Experimentally, InBr (Cmcm) has a field gradient asymmetry of 0.58 (for In, give or take 0.08, at room temperature, by solid-state NMR, on a powder) and a quadrupole coupling of 67 MHz (for In, for ¹¹⁵In, at room temperature, by solid-state NMR, on a powder). With r2SCAN+rVV10, we obtain for indium(I) bromide (space group I41/amd, #141) a field gradient Vzz (In) of -4.93 ×10²¹ V/m², a field gradient's asymmetry (In) of 0.66, a quadrupole coupling size (In) of 92.1 MHz, a highest NQR line (In) of 14.8 MHz, a field gradient Vzz (Br) of 0.51 ×10²¹ V/m² and a field gradient's asymmetry (Br) of 0.40.
Calculations on LaTi2Co2 (space group I4/mmm, #139) with DFT (r2SCAN) yield a plasma frequency of 3.63 eV, a rms Fermi velocity of 3.27 ×10⁵ m/s, a resistivity times mean free path of 12.9 ×10⁻¹⁶ Ω m², a lowest plasma frequency of 2.90 eV, a highest plasma frequency of 3.94 eV and a resistivity times mean free path along best axis of 11.4 ×10⁻¹⁶ Ω m².
Calculations on Ag2NiMnO4 (space group P2/m) with r2SCAN+U yield a quadrupole coupling size (Mn) of 39.0 MHz and a highest NQR line (Mn) of 10.8 MHz.
With DFT (r2SCAN), we obtain for Ba6IrPtAu2 (space group R3, #146) a states at the Fermi level per eV per atom of its element (Ba 5d) of 0.66, a states at the Fermi level per eV per atom of its element (Ir 5d) of 0.19, a states at the Fermi level per eV per atom of its element (Pt 5d) of 0.077 and a states at the Fermi level per eV per atom of its element (Au 5d) of 0.025.
With r2SCAN+U, we obtain for RaMn(CO3)F2 (space group P63/m) a largest spin moment within a sphere of 4.15 μB.
With r2SCAN+U, we obtain for Ba4FeTi2O10 (space group Cmce) a site moments (Fe) of 1.84 μB.
With r2SCAN+rVV10, we obtain for Cs6Po2Se (space group Immm) a volume of 56.8 Å³/atom.
With DFT (r2SCAN), we obtain for Sc2CoZn (space group Fm-3m, #225) a magnetisation of 0.092 T and a spin polarisation at Fermi level of 21 %.
With r2SCAN+U shifted to the HSE06 gap, we obtain for AgCoScF6 (space group P-31c, #163) an onset of direct absorption at 1 per μm of 5.03 eV, a calculated onset above band gap of 0.41 eV, an onset of direct absorption at 10 per μm of 6.14 eV, a direct absorption at 589 nm of 0.00 per μm and an efficiency of an ideal solar cell 0.5 μm thick by direct absorption of 0.0 %.
With DFT (r2SCAN), we obtain for Pd3Cu3In2 (space group Pmmm, #47) a volume of 14.9 Å³/atom.
Calculations on Sc5Ni2Ge (space group I4/mcm) with DFT (r2SCAN) yield a resistivity times mean free path along worst axis of 25.4 ×10⁻¹⁶ Ω m².
Calculations on Ca2B8O15 (space group P-1) with DFT (r2SCAN) yield an effective density of valence states at 300 K of 5.7e+20 per cm³, a distance to the next valence band of its spin of 0.05 eV and a distance to the valence top of the other spin of 0.11 eV.
Calculations on NdIrSi3 (space group I4mm, #107) with DFT (r2SCAN) yield a states at Fermi level with spin-orbit coupling of 0.27 per eV per atom.
With r2SCAN+rVV10, we obtain for Tl2ICl (space group R3m) an electron density of states mass of 1.2 m_e, an effective density of conduction states at 300 K of 3.1e+19 per cm³, a distance to the next conduction band of 1.38 eV, a hole mass of 0.42 m_e, a hole density of states mass of 0.41 m_e and an effective density of valence states at 300 K of 6.5e+18 per cm³.
With r2SCAN+rVV10, we obtain for Cs2NaPCl6 (space group Fm-3m, #225) a mean Bader charge (Cs) of 0.87 e, a mean Bader charge (Na) of 0.88 e, a mean Bader charge (P) of 1.23 e and a mean Bader charge (Cl) of -0.64 e.
Calculations on Tc2P3 (space group C2/m, #12) with DFT (r2SCAN) yield a plasma frequency of 2.55 eV, a rms Fermi velocity of 3.53 ×10⁵ m/s, a resistivity times mean free path of 28.6 ×10⁻¹⁶ Ω m², a lowest plasma frequency of 1.74 eV, a highest plasma frequency of 3.23 eV and a resistivity times mean free path along best axis of 19.1 ×10⁻¹⁶ Ω m².